Bi3SbO7 (P-1): calculated and measured properties

Volume: calculated: SevenNet-0+D3(BJ) (machine-learned potential) 14.77 Å³/atom; r2SCAN 15.01 Å³/atom; HSE06 15.1 Å³/atom; HSE06+D3 14.44 Å³/atom; PBE 15.46 Å³/atom; r2SCANh 14.93 Å³/atom; r2SCAN+rVV10 14.78 Å³/atom | measured: 14.88 Å³/atom (diffraction)
Band gap: calculated: G0W0 from r2SCAN 3.85 eV; r2SCAN+rVV10 2.74 eV; mBJ 3.04 eV; DD-RSH-CAM with spin-orbit coupling 3.94 eV; HSE06 3.53 eV; HSE06+D3 3.58 eV; HSE06@PBE 3.31 eV; PBE 2.19 eV; r2SCANh 3.60 eV; an optimally tuned hybrid with spin-orbit coupling 3.61 eV; GW (G0W0 from r2SCAN) 3.85 eV; PBEsol 2.12 eV; DD-r2SCANH with spin-orbit coupling 3.84 eV; r2SCAN 2.84 eV | measured: 2.71 eV (powder, UV-vis diffuse reflectance)